Calculated properties

compound; space group; case; functional; remark; result; experiment
SrCaFeSnO6; F-43m; -; LAK; -; magnetization M 0.40 μB/atom; -
Sn6AlGaN2; Amm2; -; SevenNet-0 (machine-learned potential); "doubtful: it relaxed to a cell whose proportions differ from the given one's by over 8%; without LO-TO splitting"; highest-frequency Γ mode without LO–TO splitting 241 1/cm; -
tantalum(IV) telluride; Fmm2; -; r2SCAN+D3(BJ); -; "ρ_calc 8.768 g cm⁻³; mean nearest-neighbour (NN) spacing 2.790 Å; a-axis lattice constant 3.695 Å; length of lattice vector b 14.07 Å; c-axis length 6.356 Å; average distance from the Te site to its 3 nearest neighbors 2.792 Å"; TaTe2 (C2/m): density = 9.4 g/cm³
AuZn5; P-62m; -; DFT (r2SCAN); -; average DOS within approximately ±0.2 eV of the Fermi level 0.156 states/eV per atom; -
Fe3Ge; Pm-3m; spins parallel; hybrid DFT (HSE06); -; magnetization M 2.05 μB/atom; Fe3Ge (cubic L1_2 (ε1), Pm-3m): saturation moment per atom = 1.65 μB (0 K)
VReSe3Te; Pm; -; r2SCAN+D3(BJ); -; "ρ_calc 7.782 g cm⁻³; mean nearest-neighbour (NN) spacing 2.512 Å; a-axis lattice constant 5.977 Å; length of lattice vector b 3.284 Å; c-axis length 6.542 Å; conventional unit cell angle β 90.26 degrees"; -
K4RuO4; C2/m; -; DFT (r2SCAN); doubtful; electron effective mass 4.17 mₑ; -
Ga4B3As7; R3m; +2% biaxial strain in the (0001) plane; PET-OMAD-S+D3(BJ) (machine-learned potential); -; volume per atom 18.7 Å³/atom; -
lithium metagermanate; Imm2; -; hybrid DFT (HSE06); -; calculated E_g 4.78 eV; Li2GeO3 (phase not stated): optical gap = 6.0 eV (approximate value, photoluminescence)
AuPd3; Cmmm; at 1.5 GPa; DFT (PBEsol); -; "average DOS within approximately ±0.2 eV of the Fermi level 1.480 states/eV per atom; mean magnitude of the group velocity on the Fermi surface 2.783 10⁵ m/s"; -
C4H5BrClN3; P-1; -; r2SCAN+rVV10; doubtful; harmonic mean of the directional hole effective masses 1.566 mₑ; -
Sc4AsSb2Bi; P2/m; pressure: 1.5 GPa; DFT (r2SCAN); -; volume per atom 24.2 Å³/atom; -
B13P2; R-3m; -; PET-MAD-S 1.6 (machine-learned potential); -; volume per atom 9.0 Å³/atom; -
CoSn; C2/m; -; DFT (PBEsol); -; formation energy per atom -0.13 eV/atom; CoSn (P6/mmm): formation enthalpy = -7 kcal/mol (298 K)
Hf2Pt2Co2ZnGa; P-4m2; -; TM; -; magnetization M 0.37 μB/atom; -
cubic perovskite CaCrO3; -; -; PBEsol+SOC; not the ground state; "average DOS within approximately ±0.2 eV of the Fermi level 0.778 states/eV per atom; maximum local spin moment 1.622 μ_B; maximum on-site orbital magnetic moment (absolute value) 0.046 μ_B"; CaCrO3 (perovskite, Pnma): ordered moment = 1.2 μB (for Cr, quoted experimental value)
KCdPS4; I-4; -; DFT (r2SCAN); -; calculated direct band gap 3.515 eV; -
Mg3AsCl3; Pm; -; GAM; -; harmonic mean of the directional hole effective masses 0.541 mₑ; -
Sr4PBiO; I4mm; -; vdW-DF-cx; -; formation energy per atom -1.74 eV/atom; -
Al6PAs5; R3; -; DFT (r2SCAN); -; "shear modulus (VRH average) 45.03 GPa; polycrystalline Young's modulus (Hill) 113.4 GPa; elastic stiffness constant C11 144.9 GPa; elastic stiffness constant C12 52.98 GPa; elastic stiffness constant C13 36.48 GPa"; -
HfSiGe2; Amm2; -; DFT (PBEsol); -; average DOS within approximately ±0.2 eV of the Fermi level 0.460 states/eV per atom; -
Y6WS12; R-3; -2.4% biaxial (0001) strain at constant perpendicular cell length; hybrid DFT (HSE06); -; calculated E_g 1.20 eV; -
Ge3Si2C; P3m1; +3% uniaxial strain along [0001], other dimensions held; DFT (PBEsol); -; "average DOS within approximately ±0.4 eV of the Fermi level 0.185 states/eV per atom; strain energy per atom 10.83 meV/atom; tension-positive uniaxial stress 6.314 GPa"; -
Hf2Co3Ni4; C2/m; -; WC; -; magnetization M 0.35 μB/atom; -